{"compound": "GeO₆ReSr₂", "space_group": "P3̄m1, trigonal", "method": "r2SCAN+rVV10", "remark": "not the ground state", "magnetic moment [μ_B/atom]": 0.30}
{"compound": "Pt2GeSi", "space_group": "P21/m", "system": "-1.5% biaxial strain in the (010) plane", "method": "PBEsol", "volume [Å^3/atom]": 15.4}
{"compound": "AlBC₂Na₂", "space_group": "P6̄m2, hexagonal", "method": "LDA", "volume [Å^3/atom]": 11.7}
{"compound": "maldonite (Au₂Bi)", "method": "PBE", "volume [Å^3/atom]": 22.0, "measured": "volume = 20.87 Å³/atom (diffraction)"}
{"compound": "ordered Mg₀.₇₅Zn₀.₂₅O", "space_group": "Imm2, orthorhombic", "system": "uniaxially strained by +1% along [100]", "method": "PBE", "minimum optical phonon frequency ω_min at the Γ point (imaginary modes negative) [1/cm]": 168.7, "average high-frequency dielectric constant": 3.351, "isotropically averaged refractive index n(λ → ∞)": 1.831}
{"compound": "cubic Sr2Si", "space_group": "Fm-3m", "method": "SevenNet-l3i5 (machine-learned potential)", "polycrystalline longitudinal sound velocity [km s⁻¹]": 4.050, "transverse wave speed c_T in a polycrystalline solid [km s⁻¹]": 2.219, "elastic-constant Debye temperature T_D [K]": 219.3}
{"compound": "GeSiO4", "space_group": "P63mc", "method": "PBEsol", "ΔH_f [eV atom⁻¹]": -2.22}
{"compound": "BaSrZr2O6", "space_group": "Pmm2", "method": "LDA", "electron band mass [mₑ]": 0.56}
{"compound": "Cr₂NiSe₄", "space_group": "Fd3̄m, cubic", "system": "uniaxially strained by +1.5% along [001]", "method": "MACE-MPA-0 (machine-learned potential)", "strain energy per atom [meV per atom]": 1.004, "uniaxial tensile stress (negative in compression) [GPa]": 1.131}
{"compound": "LaO₆TiY₂", "space_group": "P3m1, trigonal", "method": "HSEsol", "calculated bandgap [eV]": 0.00}
{"compound": "As₄Ga₂In₃P", "space_group": "Imm2, orthorhombic", "method": "PBE", "volume [Å^3/atom]": 26.6}
{"compound": "HfSeO", "system": "sheet, +1% biaxial strain in its plane", "method": "PBEsol", "mean NN distance [Å]": 2.303, "distance between the outermost atomic planes [Å]": 2.506, "min. Hf–1NN distance [Å]": 2.138, "maximum first-shell bond length around hafnium [Å]": 2.138}
{"compound": "AlGaO₃", "space_group": "R3, rhombohedral", "method": "PBE", "remark": "doubtful: it includes the strain energy of another functional's geometry", "ΔH_f [eV atom⁻¹]": -2.35}
{"compound": "Al₂CoMnPt₄", "space_group": "R3̄m, rhombohedral", "system": "external pressure of 5 GPa", "method": "PBEsol", "magnetic moment [μ_B/atom]": 0.71}
{"compound": "LaIBr", "space_group": "P-3m1", "system": "P-3m1 order with 25% unlike pairs", "method": "optB88-vdW", "remark": "doubtful", "electronic DOS in a window of about ±0.4 eV centered on the Fermi energy [states/eV per atom]": 0.850}
{"compound": "GeHg₂", "space_group": "Fm3̄m, cubic", "method": "PET-MAD-S 1.6 (machine-learned potential)", "volume [Å^3/atom]": 24.8}